Computed values

1. AgCaP (space group P6<sub>3</sub>/mmc): PET-MAD-S 1.6 (machine-learned potential) highest Γ-point phonon frequency of the simulation cell 303.7 cm⁻¹
2. CaAu2In (space group I4/mmm): MACE-MPA-0 (machine-learned potential) highest Γ-point phonon frequency of the simulation cell 178.1 cm⁻¹
3. ZrSeS (space group Cm): SevenNet-0+D3(BJ) (machine-learned potential) highest Γ-point phonon frequency of the simulation cell 312.4 cm⁻¹, ZrS<sub>2</sub>–ZrSe<sub>2</sub> mixing energy (P63mc endmembers as reference) 7.735 meV atom⁻¹
4. CsVN2 (space group Fd-3m): DFT-HSE06 highest Γ-point phonon frequency of the simulation cell 1072 cm⁻¹
5. Ag<sub>2</sub>RbFrSe<sub>2</sub> (space group C2/m): PET-MAD-S 1.6+D3(BJ) (machine-learned potential) highest Γ-point phonon frequency of the simulation cell 169.6 cm⁻¹
6. GaAlAgLiS<sub>4</sub> (space group I-4): DFT-r2SCAN highest Γ-point phonon frequency of the simulation cell 449.2 cm⁻¹, LiAgAl<sub>2</sub>S<sub>4</sub>–LiAgGa<sub>2</sub>S<sub>4</sub> mixing energy (I-42m endmembers as reference) 0.918 meV atom⁻¹
7. Cs2TaOBrCl4 (space group I4mm): MACE-MPA-0 (machine-learned potential) highest Γ-point phonon frequency of the simulation cell 901.0 cm⁻¹, Cs<sub>2</sub>TaOCl<sub>5</sub>–Cs<sub>2</sub>TaOBr<sub>5</sub> mixing energy (I4mm endmembers as reference) -0.808 meV atom⁻¹
8. Ir3RhP4S4 (space group R3): DFT-HSE06 highest Γ-point phonon frequency of the simulation cell 492.7 cm⁻¹, IrPS–RhPS mixing energy (P213 endmembers as reference) -0.427 meV atom⁻¹
9. BiMg<sub>4</sub>SbN<sub>6</sub> (space group Cm): r²SCAN+D3(BJ) highest Γ-point phonon frequency of the simulation cell 726.4 cm⁻¹, Mg<sub>2</sub>SbN<sub>3</sub>–Mg<sub>2</sub>BiN<sub>3</sub> mixing energy (Cmc21 endmembers as reference) 2.362 meV atom⁻¹
10. B2 RuAl (space group Pm-3m): DFT-r2SCAN highest Γ-point phonon frequency of the simulation cell 361.5 cm⁻¹, ν (Hill average) 0.275, longitudinal sound speed in the polycrystalline material 6.896 km s⁻¹, polycrystalline shear wave velocity 3.844 km s⁻¹, Θ<sub>D</sub> (elastic) 538.3 K [lab value: Poisson's ratio = 0.28 (polycrystal, experimental column of Table 8)]
11. CuAu-type CuInTe<sub>2</sub>: DFT-PBEsol highest Γ-point phonon frequency of the simulation cell 177.5 cm⁻¹
12. PbSnGe<sub>3</sub>Si<sub>3</sub> (space group Pm): DFT-r2SCAN highest Γ-point phonon frequency of the simulation cell 365.4 cm⁻¹, Sn<sub>2</sub>Ge<sub>3</sub>Si<sub>3</sub>–Pb<sub>2</sub>Ge<sub>3</sub>Si<sub>3</sub> mixing energy (Amm2 endmembers as reference) 2.135 meV atom⁻¹
13. chalcopyrite zinc tin diarsenide: DFT-PBEsol highest Γ-point phonon frequency of the simulation cell 238.6 cm⁻¹
14. Ba4SnSiS8 (space group Pm): DFT-r2SCAN highest Γ-point phonon frequency of the simulation cell 518.8 cm⁻¹
15. zinc tin trioxide (space group Pnma): DFT-PBEsol highest Γ-point phonon frequency of the simulation cell 677.0 cm⁻¹
16. SnInNi<sub>2</sub> (space group P-6m2): MACE-MPA-0 (machine-learned potential) highest Γ-point phonon frequency of the simulation cell 208.4 cm⁻¹, NiSn–NiIn mixing energy (P63/mmc endmembers as reference) 3.137 meV atom⁻¹